Simulation summary

Formula  Space group  System  Theory  Remark  Result  measured
Si$_{2}$GeN$_{4}$  P2$_{1}$/m  neutral N vacancy (site 2 of 4), 28-site supercell  PBEsol  -  theoretical largest spacing between adjacent energy levels near the Fermi level 1.110 eV; theoretical occupied-unoccupied gap 0.000 eV  -
Pb3SeTe2  I4/mmm  (110) surface, 9.5 Å film  PBE+rVV10L  -  ionization potential 4.43 eV  -
(110)-oriented B2 VMn surface  -  6.1 Å thick layer  LDA  doubtful  theoretical VBM–CBM gap 0.00 eV  -
WZ indium monoarsenide  -  neutral Ar at an interstitial site, 36-site supercell  HSE06  -  theoretical largest spacing between adjacent energy levels near the Fermi level 0.559 eV; theoretical occupied-unoccupied gap 0.559 eV  InAs (wurtzite, P63mc): band gap 0.48 eV (nanostructure, 10 K, polarized photocurrent spectroscopy)
anti-Ruddlesden–Popper Ca$_{4}$As$_{2}$O  I4/mmm  substitutional Sn impurity at the As site, doped with 25% tin  r2SCAN  -  unit-cell parameter a 4.574 Å; cell length c 15.94 Å; ⟨d$_{NN}$⟩ (dopant site, 9-fold coordination) 3.260 Å; relative variation of the volume per atom 4.690 %  -
Pt3Al  Pm-3m  -  PBE  -  unit-cell parameter a 3.917 Å  a = 3.876 Å (Cu3Au type)
La$_{2}$CoNi intermetallic  R3m  (11-20) slab, 6.0 Å thick layer  PBE  doubtful: the cell's symmetry or starting geometry may have kept it from a lower structure  avg. NN distance r$_{NN}$ 2.430 Å; separation of the film's two opposite outermost atomic planes 4.342 Å; minimum interatomic distance 2.221 Å  -
GST-124  R-3m  substitutional Li impurity at the Ge site, 1-in-4 replacement  rev-vdW-DF2  doubtful: it includes the strain energy of another functional's geometry  ΔE$_{sub}$ -1.08 eV  -
(001)-oriented rutile titanium(IV) oxide surface  -  8.8 Å thick layer  LDA  -  ionization potential 6.64 eV  ionisation energy 7.57 eV (single crystal, (001) face, UPS work function plus XPS valence-band edge)
Sc2AlN3  P2/m  neutral Al-on-Sc antisite (site 2 of 3), 24-atom cell, from the pure elements  PET-OMat-S (machine-learned potential)  -  ΔE$_{f}$ 1.51 eV  -
(110)-oriented rock-salt strontium monoxide surface  Fm-3m  5.4 Å thick layer  PBEsol  -  avg. NN distance r$_{NN}$ 2.483 Å; separation of the film's two opposite outermost atomic planes 3.444 Å; minimum interatomic distance 2.465 Å  -
GaAl$_{2}$B$_{2}$As$_{5}$  Imm2  neutral As vacancy (next to 2 B and 2 Ga), 50-atom supercell, elemental reference states  MACE-MPA-0 (machine-learned potential)  -  ΔE$_{f}$ 2.02 eV  -